Simulation summary

We ran r2SCAN+rVV10 on orthorhombic MgCaBaP2 in Cmc21 and found that its atomic volume is 25.5 Å^3/atom.
When triclinic Mg3K2Ge5O14 in P-1 (non-spin-polarized) is calculated with r2SCAN+U, the atomic volume is 12.9 Å^3/atom.
We ran r²SCAN on NbV2B4 in Immm and found that its atomic volume is 9.1 Å^3/atom.
When orthorhombic Ga3Cu in Immm is calculated with r²SCAN, the atomic volume is 16.7 Å^3/atom.
When tetragonal lanthanum cobalt oxyphosphide in P4/nmm is calculated with r²SCAN, the atomic volume is 16.4 Å^3/atom.
We ran HSE on monoclinic Bi6TiO16P2 in C2 and found that its atomic volume is 14.1 Å^3/atom.
When tetragonal ErB2C2 in P4/mbm is calculated with r²SCAN, the atomic volume is 9.9 Å^3/atom. Measurements on it find a volume of 9.97 Å³/atom (diffraction).
When Rb4NaTa5O15 in Pm is calculated with r2SCANh, the atomic volume is 13.0 Å^3/atom.
When monoclinic Tc3Sm2Si4 in P21/c is calculated with r²SCAN, the atomic volume is 16.6 Å^3/atom.
When monoclinic TiVP2O8 in C2/m is calculated with r2SCAN+U, the atomic volume is 11.0 Å^3/atom.
We ran r2SCAN+U on trigonal PtMnTeO6 in P-31c and found that its atomic volume is 11.8 Å^3/atom.
We ran vdW-DF-cx on monoclinic SiSeS in P21/c and found that its atomic volume is 24.6 Å^3/atom.
We ran r²SCAN on trigonal Al2Cu4Ti3 in P-3m1 and found that its atomic volume is 13.9 Å^3/atom.
When NaCl-type neptunium nitride is calculated with r²SCAN, the atomic volume is 15.3 Å^3/atom.
When kesterite-type ZnCu2GeTe4 is calculated with r²SCAN, the atomic volume is 27.2 Å^3/atom.
When monoclinic GaIn2Ba8 in C2/m is calculated with r²SCAN, the atomic volume is 45.9 Å^3/atom.
We ran r2SCAN+rVV10 on monoclinic sodium dihydrogen phosphide in C2/c and found that its atomic volume is 14.6 Å^3/atom.
When CaPrSi3 in Cmcm is calculated with r²SCAN, the atomic volume is 22.2 Å^3/atom.
When orthorhombic Ag2Cs2F5 in Imma is calculated with r2SCAN+rVV10, the atomic volume is 19.0 Å^3/atom.
When MgZnS2 in Pmn21 is calculated with r²SCAN, the atomic volume is 21.1 Å^3/atom.
We ran r²SCAN on tetragonal SnNa4 in I4/m and found that its atomic volume is 28.9 Å^3/atom.
When tetragonal NiGeO4 in I41md is calculated with r2SCAN+U, the atomic volume is 9.0 Å^3/atom.
When tetragonal SnZrY in I4/mmm is calculated with r²SCAN, the atomic volume is 26.4 Å^3/atom.
When Y3Sb5O12 in I-43m is calculated with HSE, the atomic volume is 15.7 Å^3/atom.
We ran r2SCAN+rVV10 on triclinic Ga4Ba3O9 in P-1 and found that its atomic volume is 16.5 Å^3/atom.
We ran r²SCAN on InSi3C3N in Pm and found that its atomic volume is 11.3 Å^3/atom.
We ran r2SCAN+rVV10 on M'-thulium tantalate and found that its atomic volume is 11.7 Å^3/atom.
When cubic Ru2TaY in Fm-3m is calculated with r²SCAN, the atomic volume is 17.2 Å^3/atom.
We ran r2SCAN+rVV10 on cubic magnesium indium sulfide in Fd-3m and found that its atomic volume is 22.3 Å^3/atom. When it is measured, the volume is 21.80 Å³/atom (diffraction).
We ran r²SCAN on Mn7Fe in Im-3m and found that its atomic volume is 13.7 Å^3/atom.
We ran r²SCAN on BaSi2O5 in Cmce and found that its atomic volume is 11.2 Å^3/atom. In the lab, BaSi2O5 (Pnma) shows a volume of 15.05 Å³/atom (diffraction).
We ran r2SCAN+rVV10 on Ag2CdSnTe2Se2 in P1 and found that its atomic volume is 30.3 Å^3/atom.